Computed values

| compound | space group | system | theory | remark | top optical phonon [cm-1] | experimental value |
|---|---|---|---|---|---|---|
| Ba2ZnSeO6 | Fm-3m, No. 225 | - | PBEsol | without LO-TO splitting | 612 | - |
| AlB2-type zirconium diboride | - | - | r2SCAN | without LO-TO splitting | 774 | - |
| BeCu2SnTe4 | I-4, No. 82 | -1.6% [100] uniaxial strain | MACE-MPA-0 (machine-learned potential) | without LO-TO splitting | 440 | - |
| germanium(IV) sulfide (GeS2) | P21/c, No. 14 | keeping the SiS2 lattice | LDA | without LO-TO splitting | 428 | - |
| In2Sc2AlN5 | R3m, No. 160 | keeping the Y2Sc2AlN5 lattice | PET-OMat-S (machine-learned potential) | without LO-TO splitting | 603 | - |
| half-Heusler ErPtBi | - | - | PBEsol | without LO-TO splitting | 124 | - |
| Ag2ZnSiO4 | I-42m, No. 121 | - | PBEsol | without LO-TO splitting | 855 | - |
| Heusler TiNi2Ga | Fm-3m, No. 225 | - | HSE12s | without LO-TO splitting | 258 | - |
| Cs2TlCl3 | Immm | - | HSE06 | without LO-TO splitting | 122 | - |
| Sc2S2Se | Immm | - | PBEsol | without LO-TO splitting | 327 | - |
| MnP-type palladium monosilicide | - | - | PBEsol | without LO-TO splitting | 383 | - |
| copper selenophosphate (Cu3PSe4) | P-43m, No. 215 | biaxial ε∥ = +0.5%, (001) plane | SevenNet-l3i5 (machine-learned potential) | without LO-TO splitting | 271 | - |
| InGa2P3 | I-4m2, No. 119 | - | GAM | without LO-TO splitting | 355 | - |
| NiCuPb2 | P-3m1, No. 164 | keeping the NiCuSb2 lattice | PBEsol | without LO-TO splitting | 238 | - |
| K3ScCl6 | R-3, No. 148 | +1.6% [0001] uniaxial strain | MACE-MPA-0 (machine-learned potential) | without LO-TO splitting | 268 | - |
| InHgF3 | Pm-3m, No. 221 | - | vdW-DF-cx | without LO-TO splitting | 450 | - |
| Al3PAs2 | I-4m2, No. 119 | biaxial ε∥ = +0.8%, (110) plane | PBEsol | without LO-TO splitting | 421 | - |
| Ti3Nb3Ir2 | R32, No. 155 | - | PBEsol | without LO-TO splitting | 332 | - |
| PdFe8 | I4/mmm, No. 139 | - | r2SCAN | without LO-TO splitting | 316 | - |
| CsK2InCl4 | P2/m, No. 10 | keeping the RbK2InCl4 lattice | PBEsol | without LO-TO splitting | 167 | - |
| MgLu2Zn | P4/mmm | - | vdW-DF2 | without LO-TO splitting | 209 | - |
| ordered InP0.75As0.25 | P3m1, No. 156 | +1.6% [0001] uniaxial strain | PBEsol | without LO-TO splitting | 320 | - |
| lanthanum tantalate (LaTaO4) | I41/a, No. 88 | - | r2SCAN+D3(BJ)-ATM | without LO-TO splitting | 828 | LaTaO4 (P21/c): highest zone-centre phonon 832 cm⁻¹ (polycrystal, 97.5% dense, infrared reflectivity fit) |
| MgHg2O3 | Pmm2, No. 25 | - | SevenNet-l3i5 (machine-learned potential) | without LO-TO splitting | 485 | - |
| ZnBiP | I212121, No. 24 | - | r2SCAN | without LO-TO splitting | 332 | - |
| D019 WCo3 | P63/mmc, No. 194 | biaxial ε∥ = +3%, (10-10) plane | CHGNet 0.3.0 (machine-learned potential) | without LO-TO splitting | 195 | - |
| YSc4InN6 | Pmmm, No. 47 | - | PBEsol | without LO-TO splitting | 632 | - |
| Sr2PdPtH8 | C2/m | - | PBEsol | without LO-TO splitting | 2088 | - |
| Fe5NiGa2 | I4/mmm, No. 139 | ε_biax = -3% in the (100) plane, all other strains zero | r2SCAN | without LO-TO splitting | 352 | - |
| LiMoOsAl | F-43m, No. 216 | - | r2SCAN | without LO-TO splitting | 474 | - |
| BeCdPb2P4 | I-4, No. 82 | - | PBEsol | without LO-TO splitting | 550 | - |
| BaSbBi | Cmmm | at 4.5 GPa | PBEsol | without LO-TO splitting | 142 | - |